Calculated properties

TiTaW(11-20) surface (P3m1, trigonal), 9.0 Å thick film
functional: HSE12s
remark: doubtful: it includes the strain energy of another functional's geometry
surface energy per unit area: 2.8 J/m^2

HfSeTe (Cm, monoclinic), substitutional Sb impurity at the Te site (Sb_Te) (site 4 of 5), 1 out of 10
functional: r2SCAN+D3(BJ)
substitution energy E_sub: 1.6 eV

YPdAs (Pnma), (100) surface, 6.9 Å film
functional: r2SCAN+D3(BJ)-ATM
surface energy per unit area: 1.6 J/m^2

PbSb2O6-type MnSb2O6
functional: r2SCAN+rVV10
largest single-site spin moment (m_max): 4.584 μ_B
measured: MnSb2O6 (P321): ordered moment = 4.6 μB (for Mn, at 2.6 K, by neutron diffraction, on a powder)

CdAl4Sb4S(11-20) surface (R3m, rhombohedral), 6.5 Å thick film
functional: HSE06
computed band gap Eg: 0.9 eV

Sr2MgS3(10-10) surface (P-3m1, trigonal), 14.0 Å thick film
functional: PBEsol
surface energy per unit area: 0.9 J/m^2

TiAu2(101) surface (I4/mmm, tetragonal), 15.8 Å thick film
functional: SOGGA
remark: doubtful: it includes the strain energy of another functional's geometry
surface energy per unit area: 2.3 J/m^2

MgHf2C(11-20) surface (R3m, rhombohedral), 9.8 Å thick film
functional: HSE06
remark: doubtful: it includes the strain energy of another functional's geometry
surface energy per unit area: 2.1 J/m^2

In4Al2PAs5 (P3m1, trigonal)
functional: HSE06
computed maximum bandgap in the neighbourhood of the Fermi energy: 1.127 eV
computed E_LUMO − E_HOMO: 1.127 eV

Hf3Co4Ge4 (C2/m, monoclinic), substitutional W impurity at the Hf site (W_Hf) (6-fold site), 1 out of 9
functional: r2SCAN+SOC
remark: doubtful: it includes the strain energy of another functional's geometry
substitution energy E_sub: 2.9 eV

CaZnAsCl (R-3m, rhombohedral), nanosheet, 1 ML
functional: HSE06+D3
conduction-band effective mass: 0.11 m0

ScTaCr4 (F-43m)
functional: LDA
E_form: 0.0 eV/atom

La4Pd2Sn5 (C2/m, monoclinic), substitutional Ca impurity at the La site (Ca_La) (15-fold site), 1 out of 12
functional: vdW-DF-C09
electronic density of states near the Fermi level (within about 0.4 eV): 0.541 states/eV per atom

Co5GeSi4 (P4/m), (101) surface, 9.7 Å film
functional: HSE06
computed band gap Eg: 0.0 eV

Sr3Al3Ge2NbO14 (P321)
functional: HSE06+BSE
binding energy Eb of the lowest-energy direct exciton: 1.619 eV
lowest dipole-allowed exciton energy: 3.986 eV
R at 589 nm: 9.789 %
589 nm refractive index: 1.911

MnAt2 (C2/m, monoclinic), neutral At-site vacancy (V_At), 36-atom cell, Mn-rich growth conditions
functional: r2SCAN+rVV10
ΔEf: 2.0 eV

CdHgTe2 (P3m1), Bi substituting for Te (site 4 of 6), 1 in 24
functional: r²SCAN
unit-cell parameter a: 4.631 Å
cell length c: 22.93 Å
average nearest-neighbor distance at the 4-coordinate dopant site: 2.831 Å
ΔV/V (per-atom volumes): 0.222 %

PtNi2Cu5 (I4/mmm, tetragonal)
functional: EAM (force field)
Hill shear modulus: 63.99 GPa
E_Hill: 169.1 GPa
c11: 206.9 GPa
c12: 138.7 GPa
c13: 132.2 GPa
c33: 199.6 GPa

Sc3GeS2 (P-3m1)
functional: WC
electronic density of states near the Fermi level (within about 0.4 eV): 0.443 states/eV per atom

CuAl2-type FeGe2, substitutional As impurity at the Ge site (As_Ge), 1 out of 16
functional: PET-OMat-S (machine-learned potential)
substitution energy E_sub: 0.1 eV

MgY2Ga2(100) surface (P4/mbm, tetragonal), 11.0 Å thick film
functional: PBEsol
electronic density of states near the Fermi level (within about 0.2 eV): 0.843 states/eV per atom

WO2 (Pbcn)
functional: PBEsol
E_form: -2.0 eV/atom
measured: WO2 (P21/c): formation enthalpy = -580 kJ/mol, or -2 eV/atom (298 K)

GeI2 (P-3m1, trigonal), nanosheet, 1 ML
functional: HSE12s
E_vac − E_CBM: 3.6 eV

FePt2Zn(110) surface (P4/mmm, tetragonal), 3.9 Å thick film
functional: HSE06
remark: doubtful: it includes the strain energy of another functional's geometry
surface energy per unit area: 1.9 J/m^2